Crystal  Symmetry  System  Theory  Remark  Result  experiment
trigonal Ga4TeSe2S  P3m1, No. 156  -  LDA  -  V/N 24.0 Å3/atom  -
rhombohedral AlGa2InO6  R3, No. 146  R3 order with 46% unlike pairs  PBEsol+D3  -  calculated energy gap 2.07 eV  -
titanium diselenide  -  two-dimensional (2D) nanosheet, +3% biaxial strain in its plane  r²SCAN  -  electron affinity 5.45 eV  -
Sb2O3  Fdd2  -  GGA-PBE  doubtful  ⟨dNN⟩ 1.977 angstrom; cell length a 9.577 angstrom; unit cell dimension b 22.29 angstrom  -
Sc4InN5  R-3m  +1.5% uniaxial strain along [11-20], other dimensions held  r²SCAN  -  harmonic mean of the directional hole effective masses 0.414 m₀; E(ε) − E(0) 2.934 meV per atom; uniaxial normal stress (compression negative) 5.881 GPa  -
tetragonal BaKI3  P4/mbm, No. 127  -  r²SCAN  -  ΔHf -1.97 eV per atom  -
alpha-Sn  Fd-3m  -  LDA  -  Poisson's ratio (Hill) 0.249; estimated Vickers hardness (empirical correlation) 4.154 GPa; polycrystalline longitudinal elastic wave velocity vl 3.710 km s⁻¹; vt (polycrystal) 2.145 km s⁻¹; elastic-constant Debye temperature TD 221.1 K  Debye temperature 210 K (gray, calorimetric, low-temperature limit); Sn (I41/amd): Poisson's ratio 0.33 (293 K, annealed), transverse speed of sound 1.67 km/s (polycrystal, 295 K); Sn (body-centred tetragonal, I41/amd): Vickers hardness 5.2 kgf/mm², or 0.051 GPa; Sn (phase not stated): longitudinal speed of sound 3.32 km/s (bulk (plate) velocity)
cubic indium(I) oxide  Pn-3m, No. 224  -  vdW-DF  -  DOS within ~0.2 eV of EF 0.743 states/eV per atom  -
CuAu-ordered In0.5Ga0.5Sb  -  -0.5% biaxial strain in the (001) plane  PBE+D3(BJ)  -  E(ε) − E(0) 0.355 meV per atom; average in-plane stress (tensile positive) -0.335 GPa  -
Bi5SbTe9  -  two-dimensional (2D) nanosheet, -1% biaxial strain in its plane  r²SCAN+rVV10  -  electron effective mass m* 0.11 m₀  -
molybdenum(VI) oxide-II  P21/m, No. 11  -0.8% uniaxial strain along [010]  r²SCAN+rVV10  without LO-TO splitting  highest Γ-point phonon frequency 1049 cm^-1  unstrained MoO3 (Pnma): highest zone-centre phonon 1004 cm⁻¹ (298 K, b_u Mo-O stretch, infrared)
orthorhombic MnNbZr  Imma, No. 74  +0.8% uniaxial strain along [001]  GGA-PBE  -  longest center-to-vertex distance in the Nb coordination polyhedron 3.091 angstrom; average lateral strain -0.314 %  -
monoclinic WSnSe4  P2/m, No. 10  -  LDA  doubtful: it includes the strain energy of another functional's geometry  ΔHf -0.27 eV per atom  -
Zn2As2O7  C2/m  -  GGA-PBEsol  -  V/N 11.8 Å3/atom  Zn2As2O7 (C2/c): volume 12.13 Å³/atom (240 K, diffraction)
cubic Heusler Mn3Ge  -  -  GGA-PBE  doubtful  DOS within ~0.2 eV of EF 0.647 states/eV per atom; mean Fermi velocity ⟨vF⟩ 1.966 10⁵ m/s; spin polarization near EF 93.01 %; maximum local spin moment 2.665 μB; energy difference ΔE with respect to the P63/mmc phase -69.19 meV per atom  Mn3Ge (P63/mmc): ordered moment 2.5 μB (for Mn, roughly, at 100 K, by neutron diffraction, on a powder)
rhombohedral NaNCO  R3m, No. 160  +0.8% uniaxial strain along [0001]  PBE0  -  calculated smallest valence-to-conduction band gap at the same k-point 6.763 eV  -
rhombohedral ordered Mg0.5Hg0.5S  R3m, No. 160  on the lattice of MgCdS2  HSE  -  calculated smallest valence-to-conduction band gap at the same k-point 1.714 eV  -
trigonal Hf3S4Se2  P-3m1, No. 164  -  rev-vdW-DF2  -  V/N 23.0 Å3/atom  -
Sr2CuO3  Immm  -  GGA-PBEsol  -  ΔHf -2.19 eV per atom  -
orthorhombic ordered In0.5Al0.5As  Pmn21, No. 31  on the lattice of GaAlAs2  HSE06@PBE  -  calculated energy gap 1.63 eV  -
orthorhombic HfGeTi2O8  Pmm2, No. 25  -3% biaxial strain in the (001) plane  r²SCAN+rVV10  -  V/N 10.8 Å3/atom  -
wurtzite gallium antimonide  P63mc, No. 186  -  RPBE  doubtful  Hill-averaged shear modulus GH 26.43 GPa; VRH Young's modulus 65.03 GPa; elastic tensor component C11 77.81 GPa; elastic tensor component C12 26.72 GPa; elastic tensor component C13 14.57 GPa; elastic tensor component C33 94.16 GPa  GaSb (F-43m): shear modulus 34 GPa (polycrystal, 298 K), Young's modulus 85 GPa (polycrystal, 298 K)
trigonal Zn2SrAs2  P-3m1, No. 164  -  HSE06@PBE  -  calculated energy gap 1.01 eV  -
Ca2Mn2Ni5F18  P-1  -  r²SCAN  -  maximum local spin moment 4.610 μB  -